DFT results

rev-vdW-DF2 predicts that a (110)-oriented slab of NaLiGaH₂ (around 8 Å in thickness, indices relative to the ordered structure's axes, outermost Na exchanged for Ag) has a near-Fermi-level density of states (DOS, window half-width ≈ 0.2 eV) of 0.077 states/eV per atom. DFT (PBE) gives the In₂AlAs₂Sb (0 1 0) surface [#44] (thickness t = 8.7 Å) an electron affinity (EA) of 3.9 eV. HSE06 hybrid DFT predicts that the Ga₂AlSb₃ (1 0 0) surface [#44] (thickness t = 6.5 Å) has an ionization energy of 5.0 eV. DFT (PBEsol) gives a nanosheet of HfSSe an electron affinity (EA) of 5.1 eV. DFT (PBEsol) predicts that the (100) surface of InGa2B2P5 [I-4m2] (7.2 Å film) has a γ_surf of 0.8 J m-2. DFT (PBEsol) gives a nanosheet of epsilon-molybdenum trioxide (number of layers: 2) a theoretical direct band gap of 2.462 eV. When MoO3 (orthorhombic alpha-MoO3, Pnma) is measured, the smallest direct gap is 3.2 eV (nanostructure, diffuse reflectance spectroscopy). DFT (PBEsol) predicts that ordered Sc₀.₅In₀.₅N [#123] has a modulus of rigidity (Hill average) of 121.3 GPa, a VRH Young's modulus of 301.3 GPa, an elastic modulus C11 of 383.1 GPa, an elastic modulus C12 of 82.25 GPa and an elastic modulus C13 of 128.2 GPa. r2SCAN meta-GGA predicts that Ni2O3 [R-3c] has a near-Fermi-level density of states (DOS, window half-width ≈ 0.4 eV) of 0.339 states/eV per atom, a spin polarization near EF of 99.76 % and a maximum local spin moment of 0.962 μ_B. PET-MAD-S 1.6 (machine-learned potential) gives a neutral Sn vacancy in a sheet of TaSn2S5Se (36-atom cell, from the pure elements) a formation energy E_f of 2.6 eV. PET-OMat-S (machine-learned potential) gives the CoNi₄ (0 0 1) surface [#12] (thickness t = 10.5 Å) a γ_surf of 2.4 J m-2. vdW-DF-cx predicts that the AgSi₄ (1 0 0) surface [#69] (thickness t = 4.9 Å) has a total DOS at the Fermi energy of 0.224 states/eV per atom. rev-vdW-DF2 gives PdSeO₃ (palladium selenite) [#11] (remark: doubtful) an effective mass of electrons of 1.86 mₑ.